trigonal Li<sub>3</sub>Cl<sub>2</sub>Br (P3m1, no. 156), F<sub>i</sub><sup>0</sup>, supercell of 36 atoms
functional: HSE06
theoretical max. energy gap near E<sub>F</sub>: 5.564 eV
theoretical highest occupied to lowest unoccupied eigenvalue gap: 0.000 eV

monoclinic Pt<sub>6</sub>NiIrSi<sub>8</sub> (Cm, no. 8)
functional: r2SCAN
atomic volume: 14.6 Å3/atom

orthorhombic Nb<sub>3</sub>SnS<sub>8</sub> (Imm2, no. 44)
functional: PBE
remark: doubtful
mean density of states in a window of roughly ±0.4 eV centred on E<sub>F</sub>: 0.572 states/eV per atom

LuInTa2O8 (P2)
functional: r2SCAN
direction-averaged optical dielectric constant: 4.413
long-wavelength refractive index n<sub>∞</sub> averaged over polarisation directions: 2.101

monoclinic ordered HfS<sub>1.5</sub>Se<sub>0.5</sub> (Cm, no. 8), 2D slab, 1L nanosheet
functional: rVV10
theoretical E<sub>g</sub>^dir: 0.899 eV

trigonal SnSSe (P3m1, no. 156)
functional: PET-MAD-S 1.6+D3(BJ) (machine-learned potential)
atomic volume: 24.5 Å3/atom

Ruddlesden-Popper Sr<sub>2</sub>MnO<sub>4</sub>, V<sub>Mn</sub><sup>0</sup>, supercell size: 28 atoms, reference: pure elements
functional: PW91
remark: doubtful: it includes the strain energy of another functional's geometry
ΔE<sub>f</sub>: 8.55 eV

layered Li<sub>2</sub>MnO<sub>3</sub> (C2/m, no. 12)
functional: r2SCAN+rVV10
max. atomic spin moment m<sub>s</sub>: 2.481 μB
measured: ordered moment = 2.345 μB (for Mn, 6 K, neutron powder diffraction)

monoclinic ordered Ge<sub>2.5</sub>Si<sub>1.5</sub>C (Cm, no. 8)
functional: PET-MAD-S 1.6 (machine-learned potential)
softest optical mode frequency at q = 0 (negative if unstable): 90.02 cm⁻¹

CuO, (101)-oriented film, ca. 8 Å thick, outermost oxygen exchanged for selenium
functional: PBE
net magnetic moment μ: 0.05 μB per atom

CaBrCl (P2/m)
functional: LDA
atomic volume: 28.3 Å3/atom

rhombohedral ordered In<sub>0.5</sub>Al<sub>0.5</sub>N (R3m, no. 160), V<sub>Al</sub><sup>0</sup>, supercell of 28 atoms
functional: PBE+D4
total magnetic moment per cell: 2.997 μB
max. atomic spin moment m<sub>s</sub>: 0.404 μB

TiSSe (P3m1), sheet, 3 layers
functional: r2SCAN+D3(BJ)
energy of cleavage: 0.44 J m⁻²

rhombohedral ordered AlP<sub>0.75</sub>As<sub>0.25</sub> (R3m, no. 160), Te<sub>P</sub> (site 2 of 3), site fraction 1/12
functional: PBE+D4
remark: doubtful: the moment doesn't fit the electron count, so bands are partly filled on this k-mesh
total magnetic moment per cell: 0.627 μB
max. atomic spin moment m<sub>s</sub>: 0.105 μB

orthorhombic ordered In<sub>0.4</sub>Ga<sub>0.4</sub>Al<sub>0.2</sub>P (Imm2, no. 44), (010) surface plane, film 7.9 angstroms in thickness
functional: optB88-vdW
ionization potential: 5.35 eV

R8 Si (R-3), (10-11) surface, 19.6 Å film, hydrogen-capped
functional: WC
WF: 4.10 eV

tetragonal Si<sub>2</sub>C<sub>3</sub> (I-4m2, no. 119), He<sub>i</sub><sup>0</sup>, C-rich environment, 50 atoms per supercell
functional: SevenNet-l3i5 (machine-learned potential)
ΔE<sub>f</sub>: 3.49 eV

rhombohedral Ti<sub>2</sub>Al<sub>5</sub> (R-3m, no. 166)
functional: PBE
mean density of states in a window of roughly ±0.4 eV centred on E<sub>F</sub>: 0.655 states/eV per atom

Hf3ZrO8 (Pmm2), N substituting for O (site 3 of 6), 6.25% N
functional: HSE06
theoretical max. energy gap near E<sub>F</sub>: 2.975 eV
theoretical highest occupied to lowest unoccupied eigenvalue gap: 1.753 eV
total magnetic moment per cell: 1 μB
max. atomic spin moment m<sub>s</sub>: 0.588 μB

Co2GeSi (P21), (001) surface, 13.5 Å film
functional: PBEsol
WF: 4.60 eV

paraguanajuatite (Bi<sub>2</sub>Se<sub>3</sub>)
functional: GFN1-xTB (tight binding)
Hill-averaged shear modulus G<sub>H</sub>: 17.65 GPa
Young's modulus E in the Hill approximation: 47.38 GPa
elastic modulus C<sub>11</sub>: 87.05 GPa
elastic modulus C<sub>12</sub>: 37.89 GPa
elastic modulus C<sub>13</sub>: 38.13 GPa
elastic modulus C<sub>33</sub>: 57.68 GPa
measured: Bi2Se3 (R-3m): Young's modulus = 58.6 GPa (thin film on sapphire, approximate value)

trigonal TaSi<sub>2</sub>C<sub>3</sub> (P3m1, no. 156), Ta<sub>Si</sub><sup>0</sup> (site 4 of 4), supercell of 48 atoms
functional: PBEsol
mean density of states in a window of roughly ±0.4 eV centred on E<sub>F</sub>: 0.193 states/eV per atom

AlB2-type ZrB<sub>2</sub> (P6/mmm, no. 191), (11-20) surface plane, film 6.3 angstroms in thickness
functional: PET-MAD-S 1.6 (machine-learned potential)
surface energy: 3.35 J m⁻²

Cu2O (Pn-3m), (111) surface, 4.9 Å film
functional: PBE+D3
remark: doubtful: it includes the strain energy of another functional's geometry
surface energy: 1.05 J m⁻²